Within PBEsol, Fe₅CoRh₂ (space group I4/mmm) (-2.25% biaxial strain in the (001) plane) is found to have a cell volume per atom of 11.9 A^3/atom.
Within BEEF-vdW, K2AlF6 (space group P-3m1) (at 15 GPa) (remark: doubtful: the average over energy may be far from the value at the Fermi level itself, and can even change the other way) is found to have a mean density of states in a window of roughly ±0.2 eV centred on EF of 1.347 states/eV per atom.
NbWTe4 (space group Cm) was studied in r2SCAN+rVV10, where its density ρ equals 8.275 g cm⁻³, its mean nearest-neighbor separation equals 2.738 angstrom, its lattice parameter a equals 14.03 angstrom, its unit-cell parameter b equals 3.632 angstrom, its lattice parameter c equals 6.272 angstrom and its β angle of the conventional unit cell equals 98.70 degrees.
Ru₄PtCu₃Al₈ (space group Amm2) was studied in PET-OMat-S (machine-learned potential), where its lowest Γ-point phonon frequency excluding acoustic modes (imaginary reported as negative) equals 81.81 1/cm.
Within r2SCAN+SOC, V₅Pb (space group Cmmm) is found to have a calculated energy gap of 0.00 eV.
Within PBEsol, Rb₂CaH₄ (space group I4/mmm) is found to have a cell volume per atom of 20.5 A^3/atom. In the lab, it shows a volume of 21.57 Å³/atom (diffraction).
Within PBEsol, K₂FeRuO₆ (space group R3m) is found to have a cell volume per atom of 13.4 A^3/atom.
PtAuAs₂ (space group P3̄m1) was studied in HSE06, where its ΔEf equals -0.14 eV atom⁻¹.
Within r2SCAN, In₂Sn (space group Fm3̄m) (on the lattice of In2Ge) is found to have a Fermi-surface average of vF of 9.665 10⁵ m/s.
Within r2SCAN, rhombohedral perovskite KNbO₃ is found to have a cell volume per atom of 13.0 A^3/atom. In experiments on KNbO3 (P4mm), the volume is 12.98 Å³/atom (diffraction).
Within HSE06, Ta₂Nb₃ (space group I4/mmm) (remark: without LO-TO splitting) is found to have a highest optical phonon frequency at Γ of 202 1/cm.
CuBiS2 (space group I-42d) was studied in HSE06, where its calculated direct gap Eg,dir equals 1.127 eV. As measured, CuBiS2 (Pnma) has a band gap of 1.65 eV.
Ag₇In (space group Pmmm) was studied in HSE12s, where its mean density of states in a window of roughly ±0.2 eV centred on EF equals 0.234 states/eV per atom.
Within HSE06, NaNbO3 (space group Pm-3m) is found to have a calculated direct gap Eg,dir of 3.852 eV. As measured, NaNbO3 (Pbcm) has a smallest direct gap of 4.45 eV (295 K, spectroscopic ellipsometry).
Within WC, Cd₈GaSi (space group P1) (on the lattice of In8GaSi) is found to have a mean density of states in a window of roughly ±0.2 eV centred on EF of 0.381 states/eV per atom.
Mg₄ZrAg₅ (space group P4/mmm) (+0.5% biaxial strain in the (110) plane) was studied in r2SCAN, where its cell volume per atom equals 18.4 A^3/atom.
MnGaSi (space group Pnma) was studied in r2SCAN+rVV10, where its calculated direct gap Eg,dir equals 0.825 eV.
Ba₂AgSbO₆ (space group I4/m) (+2.4% uniaxial strain along [001]) was studied in r2SCAN (remark: doubtful: two programs disagree under PBEsol), where its hole eff. mass (directional harmonic avg.) equals 2.544 m₀.
Within PBEsol, Mo₂WAl₃O₁₂ (space group C2/m) is found to have a mean density of states in a window of roughly ±0.4 eV centred on EF of 0.170 states/eV per atom.
Within r2SCAN, PdPt₂Sb₂ (space group R3̄m) (+2% uniaxial strain along [11-20]) is found to have a calculated energy gap of 0.00 eV.
Within SevenNet-l3i5 (machine-learned potential), Nb₄Mo₃Ni₂ (space group P3̄m1) (-0.75% uniaxial strain along [1-100]) is found to have a strain energy Es of 0.164 meV atom⁻¹ and a uniaxial stress (tension positive) of -0.461 GPa.
NaSbSe2 (space group R-3m) was studied in PBEsol, where its incompressibility equals 39 GPa.
Cs₂MnI₆ (space group Fm3̄m) was studied in vdW-DF2, where its magnetic moment equals 0.35 Bohr magnetons per atom.
Within HISS, C4H5BrN2O (space group P-1) is found to have a calculated direct gap Eg,dir of 5.659 eV.
Within r2SCAN, Ir₃RhPt₂ (space group P3m1) is found to have a ΔEf of 0.08 eV atom⁻¹.
Within HSE06+D3(BJ), C₆HBr₂N₃O₆ (space group C2) (at 3 GPa) is found to have a calculated direct gap Eg,dir of 3.378 eV.
Within PBEsol, Cu₂SiSeS₂ (space group Cc) (remark: without LO-TO splitting) is found to have a highest optical phonon frequency at Γ of 506 1/cm.
Within HSE06, TiNb₂MoO₆ (space group R3) (on the lattice of TiV2MoO6) is found to have a calculated energy gap of 0.00 eV.
Within PBEsol, Sc₄CuZnGa₂ (space group R3̄m) is found to have a cell volume per atom of 17.8 A^3/atom.
C₂H₆N₁₀O₂ (space group P1̄) was studied in LDA, where its calculated direct gap Eg,dir equals 3.394 eV.
Within PBEsol, MnFe₄Co₄Ni (space group P4mm) is found to have a cell volume per atom of 10.5 A^3/atom.
Mo6MnFeAl4C4 (space group Cm) (+2.4% uniaxial strain along [010]) was studied in PBEsol, where its magnetic moment equals 0.14 Bohr magnetons per atom.